Calculated properties

| Formula | Symmetry | experiment | Method | Bulk modulus K [GPa] |
|---|---|---|---|---|
| MoW2NbC4 | Pmm2, no. 25 | - | MACE-MPA-0 (machine-learned potential) | 409 |
| Nb4As2O | P-6m2, no. 187 | - | MACE-MPA-0 (machine-learned potential) | 133 |
| beta-Co | - | bulk modulus 182 GPa (300 K) | DFT-r2SCAN | 210 |
| HgZnTe2 | P-4m2 | - | DFT-PBEsol | 46 |